DFT results

β-AlGaO3
functional: PBE
calculated electronic band gap: 3.4 eV
experiment: AlGaO3 (alloy, R-3c): band gap 6.45 eV (film, XPS energy-loss onset)

wurtzite Si0.5Ge0.5(10-10) surface (P6_3mc), 6.8-Å-thick slab passivated with hydrogen
functional: SCAN
calculated electronic band gap: 1.3 eV
experiment: Si0.5Ge0.5 (alloy, amorphous): optical gap 1.43 eV (film, hydrogenated a-Si,Ge:H, about 50 at.% Ge, magnetron sputtered, Tauc plot)

SbNbSe4 (P2/m), sheet, 3 layers
functional: PBE+D3(BJ)
calculated electronic band gap: 0.0 eV

Ga2NAs (R3m)
functional: LDA
calculated electronic band gap: 0.0 eV

geikielite (magnesium metatitanate)
functional: HSEsol
calculated electronic band gap: 5.1 eV
experiment: band gap 3.7 eV (geikielite)

MnNiTe2 (R-3m), (11-20) surface, 3.8 Å film
functional: LDA
remark: doubtful
calculated electronic band gap: 0.0 eV

indium sulphide (R-3m), 2D slab, 1L nanosheet
functional: LDA
calculated electronic band gap: 0.9 eV
experiment: bulk In2S3 (β, I41/amd): band gap 2.0 eV

In2Ga3AlAs5P (P1)
functional: HSE06@PBE
calculated electronic band gap: 1.0 eV